ordered Sb2Se0.5S0.5 (P3m1) by rev-vdW-DF2 => volume per atom 28 Å3/atom
TiAl (P-6m2), +3% isotropic strain within the (0001) plane by DFT (PBEsol) => volume per atom 17 Å3/atom
SnO (Pmn2_1) by DFT (LDA) => volume per atom 17 Å3/atom; vs observed: SnO (P4/nmm): volume = 17.48 Å³/atom (diffraction)
Zn6SSe5 (C2/m) by PW91 => volume per atom 19 Å3/atom
InN (P-6m2) by GFN1-xTB (tight binding) => volume per atom 15 Å3/atom; vs observed: InN (P63mc): volume = 15.39 Å³/atom (diffraction)
YSc2In2N5 (Imm2) by DFT (r2SCAN) => volume per atom 13 Å3/atom
HgZn3S3Te (Cm), -1.5% axial strain in the [001] direction by MACE-MPA-0 (machine-learned potential) => volume per atom 24 Å3/atom
GeSi3 (P2/m) by DFT (PBE) => volume per atom 21 Å3/atom
NaCl-type YSe, -1% isotropic strain within the (001) plane by MACE-MPA-0 (machine-learned potential) => volume per atom 24 Å3/atom; vs observed: unstrained YSe (Fm-3m): volume = 23.76 Å³/atom (diffraction)
Co2HfSi2 (I4/mmm) by DFT (PBEsol) => volume per atom 13 Å3/atom
AlB2-type MgB2 (P6/mmm) by PET-OMAD-S (machine-learned potential) => volume per atom 9 Å3/atom; vs observed: volume = 9.68 Å³/atom (diffraction)
SrFe3V4O12 (C2/m) by PBE+U => volume per atom 11 Å3/atom